DFT results

[r2SCAN+D4] orthorhombic AgCl2I (Ibam): volume = 31.1 Å³ per atom
[r2SCAN] K2Be(CN2)2 (I-42d): volume = 15.1 Å³ per atom
[r2SCAN] orthorhombic Ag3KO2 (Ibam): volume = 18.1 Å³ per atom
[r2SCAN] monoclinic LiP4Ti3 (C2/m): volume = 16.0 Å³ per atom
[r2SCAN+rVV10] trigonal Ga4Mg3S9 (P-3m1): volume = 20.2 Å³ per atom
[r2SCAN+D4] CuHgAlCl6 (C2): volume = 26.5 Å³ per atom
[r2SCAN] orthorhombic Ca4H2O11Si3 (Ama2): volume = 12.1 Å³ per atom; vs lab value: volume = 12.09 Å³/atom (296 K, diffraction)
[r2SCAN+rVV10] orthorhombic KNO2W (Pbcm): volume = 16.8 Å³ per atom
[optB86b-vdW] 3R-Se2W: volume = 20.7 Å³ per atom; vs lab value: Se2W (P63/mmc): volume = 20.15 Å³/atom (diffraction)
[r2SCAN] Co3PdN (Pm-3m): volume = 10.9 Å³ per atom
[r2SCAN+rVV10] tetragonal Ag2BaGeS4 (I-42m): volume = 23.2 Å³ per atom; vs lab value: volume = 23.36 Å³/atom (diffraction)
[r2SCAN+rVV10] tetragonal Bi2BrLiSr (I4/mmm): volume = 28.8 Å³ per atom
[r2SCAN+rVV10] rhombohedral HNaSe (R3m): volume = 18.9 Å³ per atom
[r2SCAN+D4] Ga3GeS3 (R-3m): volume = 21.9 Å³ per atom
[vdW-DF3-opt2] trigonal P2Se6Zn2 (P-31m): volume = 22.7 Å³ per atom
[r2SCAN] HfTi2O3 (P-62m): volume = 10.9 Å³ per atom